Q: What does SevenNet-0+D3(BJ) (machine-learned potential) give for Na2SrSnS4 in I-42m?
A: The volume is 22 Å³/atom.
Measurements on Na2SrSnS4 (R3c) find a volume of 24.32 Å³/atom (296 K, diffraction).

Q: What does HSEsol give for tetragonal Pt4Ti3 in No. 139?
A: The volume is 15 Å³/atom.

Q: What does r²SCAN give for tilasite (AsCaFMgO4) (at 8 GPa)?
A: The volume is 11 Å³/atom.
In the lab, AsCaFMgO4 (C2/c) at ambient pressure shows a volume of 12.11 Å³/atom (diffraction).

Q: What does rMS-RPBEl give for TiNbSnC in P-6m2?
A: The energy of formation is -0.7 eV/atom.

Q: What does DFT-LDA give for tetragonal AuNi2Sn in No. 139?
A: The volume is 14 Å³/atom.

Task: estimate the GGA-PBEsol result for rhombohedral Ga7P2Sb5 in No. 160 (remark: metallic, and in good metals electrons carry most of the heat; the lattice part leaves out scattering by electrons, so may be too high).
Answer: lowest optical phonon at the zone centre (negative if imaginary) 28.51 cm⁻¹, mean lattice thermal conductivity at 300 K 13.99 W/(m K), lattice thermal conductivity across the c axis at 300 K 15.23 W/(m K), lattice thermal conductivity along the c axis at 300 K 11.51 W/(m K) and mean lattice thermal conductivity at 300 K with a single isotope of each element 14.24 W/(m K)

Q: What does MACE-MPA-0 (machine-learned potential) give for zincblende copper(II) oxide (+2.4% axial strain in the [110] direction)?
A: The lowest optical phonon at the zone centre (negative if imaginary) is 271.8 cm⁻¹.

Task: estimate the r²SCAN result for orthorhombic AsB4PSb2 in No. 25.
Answer: hole mass (harmonic mean over directions) 0.223 m_e

Q: What does r²SCAN give for AlIn2GaO6 in P-6m2 (on the lattice of ScIn2GaO6)?
A: The mean distance to the nearest neighbour is 2.015 Å and the mean distance from the Al site to its 5 nearest neighbours is 1.940 Å.

Task: estimate the v2-sregTM result for tetragonal manganese selenogallate in No. 82 ((001) biaxial strain, ε = -3.6%).
Answer: net moment 0.7 μB/atom

Q: What does HSE12 give for Na2YBiO4 in P2/m (at 2.5 GPa)?
A: The theoretical smallest direct gap is 3.776 eV.

Task: estimate the WC result for tetragonal P2PbZn in No. 122.
Answer: bulk modulus 66 GPa